{"compound": "TiNbZrS3Se3", "space_group": "R3", "method": "rev-vdW-DF2", "ΔH_f [eV/atom]": -1.26}
{"compound": "L12 PuAl3", "method": "MACE-MPA-0 (machine-learned potential)", "ΔH_f [eV/atom]": -0.32, "lab value": "PuAl3 (phase not stated): formation enthalpy = -0.4685 eV/atom"}
{"compound": "Sc3HfCd4", "space_group": "P4/mmm", "method": "HSE06", "ΔH_f [eV/atom]": -0.22}
{"compound": "RuGa2", "space_group": "P4/mmm", "method": "PBEsol", "ΔH_f [eV/atom]": -0.31, "lab value": "RuGa2 (Fddd): formation enthalpy = -123 kJ/mol, or -0.425 eV per atom (give or take 0.017, by direct synthesis calorimetry)"}
{"compound": "TaNb2ZrS8", "space_group": "P-6m2", "method": "rev-vdW-DF2", "ΔH_f [eV/atom]": -1.26}
{"compound": "VNi", "space_group": "R-3m", "method": "PBEsol", "ΔH_f [eV/atom]": -0.03}
{"compound": "Ni7Ga", "space_group": "I4/mmm", "method": "BLYP", "remark": "doubtful: it includes the strain energy of another functional's geometry", "ΔH_f [eV/atom]": -0.04}
{"compound": "Ta8Ru3Cd", "space_group": "P4/mmm", "method": "PBEsol", "ΔH_f [eV/atom]": -0.10}
{"compound": "Zr2Rh4NiPd", "space_group": "Cmmm", "method": "r²SCAN", "remark": "doubtful: it includes the strain energy of another functional's geometry", "ΔH_f [eV/atom]": -0.69}
{"compound": "Hf4VMoN4", "space_group": "Cm", "method": "HSE06", "ΔH_f [eV/atom]": -1.36}
{"compound": "chromium dinitride (CrN2)", "space_group": "P-6m2", "method": "SCAN", "ΔH_f [eV/atom]": -0.30}
{"compound": "Mg3Cd3SSe5", "space_group": "P3m1", "method": "SCAN", "remark": "doubtful: it includes the strain energy of another functional's geometry", "ΔH_f [eV/atom]": -1.10}